Calculated properties

Ni | RPBE | C12 143.4 GPa | C44 124.2 GPa | maximum site-projected spin moment 0.673 Bohr magnetons | ν (Hill average) 0.285 | v_L (polycrystal) 5.900 km s⁻¹ | shear sound speed (polycrystalline) 3.234 km s⁻¹ [experimental value: C12 150 GPa (10 MHz pulse-echo), C44 124.7 GPa (cubic, single crystal, 298 K), ordered moment 0.62 μB (for Ni, neutron scattering), Poisson's ratio 0.3 (fcc), longitudinal speed of sound 5480 m/s, transverse speed of sound 3000 m/s (298 K)]
TiCo2Al in P4/mmm | r2SCAN | C12 86.89 GPa | C13 115.9 GPa | C33 283.7 GPa | C44 125.2 GPa | maximum site-projected spin moment 0.901 Bohr magnetons | ν (Hill average) 0.239 [experimental value: TiCo2Al (Fm-3m): ordered moment 0.35 μB (for Co)]
Pt₃V in Pm3̄m, #221 | r2SCAN | C12 191.5 GPa | C44 143.2 GPa | maximum site-projected spin moment 1.683 Bohr magnetons | ν (Hill average) 0.296 | v_L (polycrystal) 4.792 km s⁻¹ | shear sound speed (polycrystalline) 2.579 km s⁻¹ [experimental value: Pt3V (phase not stated): ordered moment 1 μB (for V, 1.7 K, atomically ordered)]
Fe₂TaW in Fm3̄m, #225 | PBEsol | C12 232.8 GPa | C44 75.64 GPa | maximum site-projected spin moment 1.404 Bohr magnetons | ν (Hill average) 0.393 | v_L (polycrystal) 4.832 km s⁻¹ | shear sound speed (polycrystalline) 2.029 km s⁻¹
isoferroplatinum (FePt₃) | PBEsol (remark: not the ground state) | C12 211.7 GPa | C44 115.6 GPa | maximum site-projected spin moment 3.185 Bohr magnetons | ν (Hill average) 0.338 | v_L (polycrystal) 4.527 km s⁻¹ | shear sound speed (polycrystalline) 2.237 km s⁻¹ [experimental value: ordered moment 3.3 μB (Cu3Au type, for Fe, atomically ordered, neutron diffraction)]
CaCNi₃ in Pm3̄m, #221 | PBE | C12 104.5 GPa | C44 14.94 GPa | ν (Hill average) 0.411 | v_L (polycrystal) 5.448 km s⁻¹ | shear sound speed (polycrystalline) 2.115 km s⁻¹ | θ_D from the mean sound velocity 308.6 K
bcc Fe | rev-vdW-DF2 | C12 160.4 GPa | C44 113.6 GPa | maximum site-projected spin moment 2.126 Bohr magnetons | ν (Hill average) 0.303 | v_L (polycrystal) 6.308 km s⁻¹ | shear sound speed (polycrystalline) 3.352 km s⁻¹ [experimental value: C12 134.7 GPa (α, single crystal), C44 117 GPa (single crystal, 298 K), ordered moment 2.18 μB (for Fe, spin moment, 3d plus 4s, neutron diffraction), Poisson's ratio 0.29 (polycrystal, 295 K), longitudinal speed of sound 5800 m/s (bcc), transverse speed of sound 3226 m/s (bcc, polycrystal)]
CuAu-I-type PtMn | PBEsol (remark: not the ground state) | C12 77.81 GPa | C13 167.9 GPa | C33 257.7 GPa | C44 114.3 GPa | maximum site-projected spin moment 3.731 Bohr magnetons | ν (Hill average) 0.312 [experimental value: ordered moment 4.3 μB (for Mn, neutron diffraction)]
ErCu₂Y in Fm3̄m, #225 | r2SCAN | C12 50.58 GPa | C44 38.90 GPa | maximum site-projected spin moment 2.869 Bohr magnetons | ν (Hill average) 0.284 | v_L (polycrystal) 3.985 km s⁻¹ | shear sound speed (polycrystalline) 2.189 km s⁻¹
Zn₃Mn in Pm3̄m, #221 | WC (remark: not the ground state) | C12 105.0 GPa | C44 112.5 GPa | maximum site-projected spin moment 2.802 Bohr magnetons | ν (Hill average) 0.265 | v_L (polycrystal) 5.327 km s⁻¹ | shear sound speed (polycrystalline) 3.012 km s⁻¹ [experimental value: Zn3Mn (α): ordered moment 2.5 μB (for Mn, neutron diffraction)]
AuHf in Pm3̄m, #221 | PBEsol (remark: doubtful) | C12 165.6 GPa
LiZn in Pm-3m | PBEsol | C12 38.38 GPa | C13 38.27 GPa | C33 45.21 GPa | C44 52.57 GPa